DFT results

double perovskite Ca3WO6 by AM05 -> calculated minimum direct band gap 3.503 eV
S1 Te1 Tl1 (space group P1, #1) by HSE06 -> calculated minimum direct band gap 1.655 eV, hole effective mass (harmonic mean over directions) 0.404 m_e
ordered KCuSe0.25S0.75 (space group Imm2, #44) by r²SCAN -> calculated minimum direct band gap 0.718 eV
Ca1 Cs1 P1 (space group P-62m, #189) by HSE06 -> calculated minimum direct band gap 0.321 eV
Cl6 Mo1 (space group P-31m, #162), at 1 GPa by rSCAN -> calculated minimum direct band gap 1.204 eV
rock-salt AlN, -1% biaxial strain in the (111) plane by r2SCANh -> calculated minimum direct band gap 7.611 eV [experiment: AlN (F-43m): smallest direct gap 5.93 eV (film, spectroscopic ellipsometry)]
Cl3 Na2 Tl1 (space group Immm, #71) by RS-DDH -> calculated minimum direct band gap 5.470 eV
Mg1 N4 Sr1 Ti2 (space group P4mm, #99) by r²SCAN -> calculated minimum direct band gap 1.189 eV